Task: estimate the r2SCAN+rVV10 result for BeMgTe₄Zn₂ (I-42m, #121).
Answer: cell volume per atom 28 Å³/atom

Task: estimate the r2SCAN result for Ag₅In₂O₆ (P-31m, #162).
Answer: cell volume per atom 14 Å³/atom

Q: What does r2SCAN+U give for NaMnO2 (Pmmn)?
A: The cell volume per atom is 11 Å³/atom.
In experiments on it, the volume is 10.84 Å³/atom (diffraction).

Task: estimate the r2SCAN+U result for MgMnTc2O6 (R3).
Answer: cell volume per atom 11 Å³/atom

Q: What does r2SCAN give for Ru₂Y (P6₃/mmc, #194)?
A: The cell volume per atom is 18 Å³/atom.

Q: What does r2SCAN+rVV10 give for ISbSe (C2/m, #12)?
A: The cell volume per atom is 32 Å³/atom.
Measurements on ISbSe (Pnma) find a volume of 31.15 Å³/atom (diffraction).

Q: What does r2SCAN give for Lu₃Tl₅ (Cmcm, #63)?
A: The cell volume per atom is 26 Å³/atom.

Q: What does r2SCAN give for Sc6NiTe2 (P-62m)?
A: The cell volume per atom is 22 Å³/atom.

Q: What does PBE give for CrCsCuSe₃ (Cmcm, #63)?
A: The cell volume per atom is 26 Å³/atom.

Task: estimate the PBE result for NiSc₁₂Si₇ (Imm2, #44) (spin-paired calculation).
Answer: cell volume per atom 19 Å³/atom

Task: estimate the rev-vdW-DF2 result for AuTeTl (Pmma, #51).
Answer: cell volume per atom 31 Å³/atom

Q: What does r2SCAN give for Ac₃AsLa₂Sb₃ (P6₃/mcm, #193)?
A: The cell volume per atom is 34 Å³/atom.

Q: What does r2SCAN+D4 give for tetragonal AgI (P4/nmm, #129)?
A: The cell volume per atom is 32 Å³/atom.
Experimentally, AgI (P6mm) has a volume of 34.45 Å³/atom (diffraction).

Q: What does HSE06 give for CsO₂Ti (P1, #1)?
A: The cell volume per atom is 20 Å³/atom.

Task: estimate the r2SCAN+U result for GaNa₂NiO₄ (P-1, #2).
Answer: cell volume per atom 10 Å³/atom

Q: What does r2SCAN give for F₈PdPt (C2, #5)?
A: The cell volume per atom is 13 Å³/atom.

Task: estimate the r2SCAN result for CuCr2Se4 (Fd-3m).
Answer: cell volume per atom 20 Å³/atom
When CuCr2Se4 (Fd-3m) is measured, the volume is 19.72 Å³/atom (293 K, diffraction).

Q: What does r2SCAN+rVV10 give for BaBiClO₂ (Cmcm, #63)?
A: The cell volume per atom is 22 Å³/atom.

Q: What does r2SCAN+rVV10 give for La₂Se₄Sn (I-42d, #122)?
A: The cell volume per atom is 27 Å³/atom.

Task: estimate the r2SCAN result for CrO₅RuSr₂ (I4mm, #107).
Answer: cell volume per atom 13 Å³/atom

Q: What does r2SCAN give for B₂CaO₄ (C2/c, #15)?
A: The cell volume per atom is 11 Å³/atom.
In the lab, B2CaO4 (Pccn) shows a volume of 10.35 Å³/atom (diffraction).

Q: What does r2SCAN give for AgH₂Lu (P4mm, #99)?
A: The cell volume per atom is 13 Å³/atom.

Q: What does r2SCAN give for O₁₂PuSc₆ (R-3, #148)?
A: The cell volume per atom is 12 Å³/atom.

Task: estimate the r2SCAN result for AuGaMg (P-62m, #189).
Answer: cell volume per atom 18 Å³/atom
Experimentally, it has a volume of 17.62 Å³/atom (296 K, diffraction).

Q: What does r2SCAN give for AgSnF6 (P21/c)?
A: The cell volume per atom is 14 Å³/atom.
As measured, AgSnF6 (P-1) has a volume of 14.73 Å³/atom (diffraction).

Q: What does r2SCAN+rVV10 give for Cd₄Mn₂Sb₂Te₃ (P3m1, #156)?
A: The cell volume per atom is 31 Å³/atom.

Q: What does r2SCAN give for Be₂P₂Zr (P6₃/mmc, #194)?
A: The cell volume per atom is 14 Å³/atom.

Q: What does optB86b-vdW give for ClOY (I4/mmm, #139)?
A: The cell volume per atom is 21 Å³/atom.
Experiment gives ClOY (P4/nmm) a volume of 16.75 Å³/atom (diffraction).

Task: estimate the PBE result for pyrite-type PtSb₂ (Pa-3, #205).
Answer: cell volume per atom 23 Å³/atom
Experimentally, PtSb2 (Pa-3) has a volume of 22.28 Å³/atom (diffraction).

Q: What does HSEsol give for BeCa₂N₂ (Ibam, #72)?
A: The cell volume per atom is 12 Å³/atom.

Task: estimate the r2SCAN result for Co₄FeNiPt₂ (P4/mmm, #123).
Answer: cell volume per atom 12 Å³/atom

Task: estimate the PBE result for cubic Laves phase Mg₂Nd.
Answer: cell volume per atom 27 Å³/atom
Experimentally, it has a volume of 27.16 Å³/atom (diffraction).